Computed values

Q: What does PBE+U give for EuNb$_6$Cd$_2$Sn$_4$ [P6/mmm]?
A: The calculated k-mesh bandgap (can be wider than the actual bandgap, values under 0.1 eV given as 0) is 0.00 eV.

Task: estimate the DFT (r2SCAN) result for La$_6$AlPb [P4/mmm].
Answer: formation energy from the elements -0.36 eV/atom

Q: What does Tersoff (force field) give for ordered Ge$_{0.25}$Si$_{0.75}$ [P$\bar{4}$m2] ((100) in-plane biaxial strain of -1.5%)?
A: The lowest zone-center optical phonon frequency (negative if imaginary) is 206.1 cm⁻¹.

Task: estimate the DFT-PBEsol result for NbTiN$_2$ [P4/mmm] (same cell size and shape as HfTiN$_2$).
Answer: average nearest-neighbor distance 2.183 angstrom and avg. NN distance at the Nb site (6 neighbors) 2.188 angstrom

Task: estimate the DFT-PBEsol result for ZrGeO$_4$ [P4/nbm].
Answer: formation energy from the elements -2.62 eV/atom

Measurements on unstrained SiO2 (P42/mnm) find a volume of 7.75 Å³/atom (diffraction).
Q: What does BKS (force field) give for stishovite (SiO2) [P42/mnm] (-3% uniaxial strain along [100])?
A: The cell volume per atom is 7.5 A^3/atom.

Task: estimate the rev-vdW-DF2 result for matlockite-type BiOBr (ε = +1.5% along [100], all other strain components zero).
Answer: strain energy 1.494 meV/atom and uniaxial stress σ (positive in tension) 1.682 GPa

Task: estimate the PET-MAD-S 1.6 (machine-learned potential) result for ZrTaWC3 [P-3m1, #164].
Answer: cell volume per atom 11.4 A^3/atom

Task: estimate the MACE-MPA-0 (machine-learned potential) result for Ba$_2$PSbTe$_6$ [Fm$\bar{3}$m].
Answer: cell volume per atom 36.4 A^3/atom

Task: estimate the DFT-PBEsol result for ScSbO4 [I41/amd].
Answer: C13 109.1 GPa, C33 304.1 GPa, C44 56.67 GPa, polycrystalline Poisson's ratio ν (Hill average) 0.390, longitudinal wave speed c$_L$ in a polycrystal 6.325 km/s and aggregate shear-wave velocity V$_S$ 2.691 km/s

Q: What does DFT-PBE give for MgZnSn2O6 [R3]?
A: The calculated minimum direct band gap is 2.173 eV.

Task: estimate the DFT-PBEsol result for Cd$_3$SeTe$_2$ [Imm2].
Answer: orientationally averaged effective hole mass (harmonic average) 0.129 m₀

Q: What does SevenNet-l3i5 (machine-learned potential) give for 10H-SiC [P3m1] ((0001) in-plane biaxial strain of +1.2%)?
A: The strain energy is 4.607 meV/atom and the mean in-plane stress (negative in compression) is 5.784 GPa.

Task: estimate the DFT-PBEsol result for CaCu5-type SrCu$_5$ ((0001) in-plane biaxial strain of -3%).
Answer: out-of-plane strain ε$_⊥$ for the (0001) orientation 3.058 %

Q: What does optB88-vdW give for Sr$_3$ZrTi$_2$O$_9$ [P$\bar{3}$m1] (strained +1.5% in shear between [11$\bar{2}$0] and [0001])?
A: The calculated minimum direct band gap is 2.450 eV.

Task: estimate the DFT-PBEsol result for zinc-blende ZnO ((110) in-plane biaxial strain of -4.5%).
Answer: strain energy 30.66 meV/atom and mean in-plane stress (negative in compression) -8.710 GPa